{"formula": "MgZn2O3", "sg": "Cm", "case": "-1.5% biaxial strain in the (001) plane", "xc": "PET-OMAD-S (machine-learned potential)", "volume per atom [Å^3/atom]": 11.7}
{"formula": "infinite-layer FeSrO2", "sg": "P4/mmm, #123", "xc": "DFT-PBE", "volume per atom [Å^3/atom]": 13.5, "observed": "volume 13.84 Å³/atom (diffraction)"}
{"formula": "Li2PtSb (lithium platinum antimonide)", "sg": "F-43m, #216", "xc": "MACE-MPA-0 (machine-learned potential)", "volume per atom [Å^3/atom]": 15.9}
{"formula": "BaSb2 (barium antimonide)", "sg": "P6/mmm, #191", "xc": "PET-MAD-S 1.6 (machine-learned potential)", "volume per atom [Å^3/atom]": 36.7, "observed": "BaSb2 (P21/m): volume 34.73 Å³/atom (293 K, diffraction)"}
{"formula": "InSbS4", "sg": "Cmmm, #65", "case": "P = 4 GPa", "xc": "PET-OMAD-S (machine-learned potential)", "volume per atom [Å^3/atom]": 22.1}
{"formula": "GaBAs2", "sg": "P-4m2, #115", "xc": "DFT (LDA)", "volume per atom [Å^3/atom]": 17.5}
{"formula": "Pt3SSe5", "sg": "P3m1, #156", "xc": "PBE+D3(BJ)", "volume per atom [Å^3/atom]": 19.3}
{"formula": "Ga8As5Sb3", "sg": "Cm, #8", "case": "uniaxial [001] strain of +1.5%", "xc": "DFT-PBE", "volume per atom [Å^3/atom]": 26.3}